DFT results

1. KLi2LaCl6 (R3): r2SCAN+rVV10 cell volume per atom 24.1 A^3/atom
2. intermetallic MnPtZn2 (No. 225): r2SCAN meta-GGA cell volume per atom 14.1 A^3/atom
3. Ra2ThTiO6 (Fm-3m): r2SCAN meta-GGA cell volume per atom 15.9 A^3/atom
4. calcium platinum oxide (Ca2Pt3O8) (No. 12): r2SCAN meta-GGA cell volume per atom 13.1 A^3/atom [observed: Ca2Pt3O8 (R-3m): volume = 13.13 Å³/atom (diffraction)]
5. intermetallic TaNi2Rh (No. 38): r2SCAN meta-GGA cell volume per atom 12.9 A^3/atom
6. intermetallic Sc5Ru4Pt (No. 123): r2SCAN meta-GGA cell volume per atom 16.5 A^3/atom
7. barium gallium telluride (Ba2GaTe) (No. 63): r2SCAN+rVV10 cell volume per atom 40.3 A^3/atom
8. intermetallic CuAuZn2 (No. 123): r2SCAN meta-GGA cell volume per atom 14.1 A^3/atom [observed: CuAuZn2 (Fm-3m): volume = 14.26 Å³/atom (diffraction)]
9. intermetallic Y3PdAl3 (No. 12): r2SCAN meta-GGA cell volume per atom 23.1 A^3/atom
10. zinc tin fluoride (Zn3SnF8) (No. 8): r2SCAN meta-GGA cell volume per atom 15.5 A^3/atom
11. indium rhodium plutonium oxide (InRhPuO6) (No. 163): r2SCAN+U cell volume per atom 12.4 A^3/atom
12. cadmium cobalt oxide (Cd2CoO4) (No. 14): r2SCAN+U cell volume per atom 11.2 A^3/atom
13. intermetallic Sr2Au6In (No. 164): r2SCAN meta-GGA cell volume per atom 22.8 A^3/atom
14. C11H7ClO3 (No. 2): r2SCAN+rVV10 cell volume per atom 10.1 A^3/atom [observed: volume = 10.48 Å³/atom (100 K, diffraction)]
15. intermetallic LaPdBi (No. 186): r2SCAN+rVV10 cell volume per atom 26.0 A^3/atom
16. Hf2Ti3In2 (C2/m): r2SCAN meta-GGA cell volume per atom 20.0 A^3/atom